DFT results

SnGeS2Se2 in P3m1 (superlattice period 1 + 1) was studied in PBEsol+D3(BJ), where its compression modulus equals 48 GPa.
Within PET-OMat-S (machine-learned potential), half-Heusler HfPdSn is found to have a volume per atom of 21.4 A^3/atom. In the lab, HfPdSn (F-43m) shows a volume of 20.83 Å³/atom (diffraction).
In2IBr in C2/m (superlattice period 2 + 2) was studied in PET-OMat-S+D3(BJ) (machine-learned potential), where its formation enthalpy equals -0.78 eV atom⁻¹.
Ba2Bi in I4/mmm was studied in r2SCAN, where its volume per atom equals 45.3 A^3/atom.
Mn2Cd2AsPI2 in P3m1 (superlattice period 1 + 1) was studied in PBEsol, where its net magnetization equals 1.06 Bohr magnetons per atom.
Within WC, Pb2FeSe2Te in P3m1 is found to have a D(E) averaged from about 0.4 eV below to about 0.4 eV above EF of 0.680 states/eV per atom, a spin polarization ratio near the Fermi energy of -68.92 % and a maximum local spin moment of 3.385 μ_B.
Within LAK, K2TlInO2Se2 in Pmm2 (superlattice period 1 + 1) (remark: doubtful: it includes the strain energy of another functional's geometry) is found to have a formation enthalpy of -1.05 eV atom⁻¹.
Mn6Zn2CN in P4/mmm was studied in PBEsol, where its net magnetization equals 0.96 Bohr magnetons per atom.
Fe2Pt4CuNi in Pmma (superlattice period 2 + 2) was studied in EAM (force field), where its G_VRH equals 55.12 GPa, its VRH-averaged elastic modulus E equals 151.9 GPa, its ν (Hill average) equals 0.378, its longitudinal wave speed cL in a polycrystal equals 4.130 km s⁻¹, its isotropic aggregate VS equals 1.829 km s⁻¹ and its Debye temperature derived from elastic moduli equals 262.9 K.
Within r2SCAN+D3(BJ), In3GaTeSeS2 in P3m1 (superlattice period 3 + 3) is found to have a reciprocal of the direction-averaged inverse hole effective mass of 0.340 mₑ.
SiGeS4 in Pbcm (superlattice period 2 + 2) was studied in r2SCAN+D3(BJ), where its effective mass of electrons equals 0.88 mₑ.
Within PBE, bismuth scandate in P63/mmc is found to have a formation enthalpy of -2.30 eV atom⁻¹.
Within rev-vdW-DF2, a 2D slab of MoSeTe (bilayer, 180° twist, Te on top of Mo) is found to have a cell parameter a of 3.419 Å, an average nearest-neighbor distance of 2.606 Å, an out-of-plane distance between the outermost atoms of 10.29 Å and a vertical separation of the two layer centers of 6.807 Å.
Within HSE06, ZnCdO2 in P-4m2 is found to have a calculated band gap Eg of 1.45 eV.
Within HSE06, a 2D slab of tin disulfide (double layer, interlayer rotation 180°, S–S eclipsed across the interface) is found to have an electron affinity (EA) of 5.07 eV.
A 2D slab of Hf2N2IBr (parallel-stacked bilayer, I on top of Hf) was studied in HSE06@PBE, where its calculated band gap Eg equals 1.53 eV.
A 2D slab of germanium carbide (double layer, interlayer rotation 180°, C–C eclipsed across the interface) was studied in rev-vdW-DF2, where its adhesion energy between the two layers equals 0.185 J/m^2.
gamma-MoNi3 was studied in LDA, where its D(E) averaged from about 0.4 eV below to about 0.4 eV above EF equals 0.774 states/eV per atom.
Within r2SCAN, a 2D slab of indium monoselenide (bilayer, 180° twist, Se on top of In) is found to have a calculated band gap Eg of 1.46 eV.
LiAsSe2 in Cm was studied in HSE06@PBE, where its calculated band gap Eg equals 0.71 eV. In the lab, LiAsSe2 (Cc) shows a band gap of 1.11 eV (powder).
RbLiSe2 in P63/mmc was studied in PBEsol, where its ρ equals 3.733 g/cm^3, its average nearest-neighbor distance equals 2.833 Å, its cell parameter a equals 5.108 Å, its lattice parameter c equals 9.854 Å and its mean nearest-neighbour (NN) distance of rubidium for a coordination number of 6 equals 3.197 Å.
Mg3Sb2As2P2 in P-42m (superlattice period 2 + 2) was studied in PBEsol, where its D(E) averaged from about 0.4 eV below to about 0.4 eV above EF equals 0.272 states/eV per atom.
Within PBE, VTaO4 in I-4m2 is found to have a D(E) averaged from about 0.4 eV below to about 0.4 eV above EF of 0.415 states/eV per atom, a spin polarization ratio near the Fermi energy of 90.63 % and a maximum local spin moment of 2.053 μ_B.
Within GLLB-SC, a 2D slab of Si3H is found to have a calculated band gap Eg of 1.50 eV.
A sheet of ZrS2 (two layers, parallel, S over S) was studied in LDA, where its calculated band gap Eg equals 0.84 eV.
Within MS2, CeLaTa2S2 in P4mm is found to have a volume per atom of 23.5 A^3/atom.
Within MACE-MPA-0 (machine-learned potential), BiRuO3 in R3c is found to have a C44 of 48.16 GPa, a ν (Hill average) of 0.366, a longitudinal wave speed cL in a polycrystal of 4.298 km s⁻¹, an isotropic aggregate VS of 1.976 km s⁻¹ and a Debye temperature derived from elastic moduli of 283.5 K.
Within revPBE+D3(BJ), a 2D slab of bismuth sulfide (double layer, interlayer rotation 180°, S–S eclipsed across the interface) is found to have an IP of 6.17 eV.
Within rev-vdW-DF2, a 2D slab of lead bromide (untwisted bilayer, Br over a subsurface Br site of the other layer) is found to have a cell parameter a of 4.398 Å, an average nearest-neighbor distance of 3.058 Å, an out-of-plane distance between the outermost atoms of 9.741 Å and a vertical separation of the two layer centers of 6.335 Å.
Within PBE+D3(BJ), a 2D slab of Ga2SeS (bilayer, 180° twist, Se on top of S) is found to have a cell parameter a of 3.688 Å, an average nearest-neighbor distance of 2.419 Å, an out-of-plane distance between the outermost atoms of 13.23 Å and a vertical separation of the two layer centers of 8.483 Å.
Within PBE, RbKCl2 in P4/mmm (superlattice period 2 + 2) is found to have a volume per atom of 29.8 A^3/atom.
A sheet of CoCl2 (two layers, parallel, Cl over Co) was studied in LDA+U, where its maximum local spin moment equals 2.641 μ_B.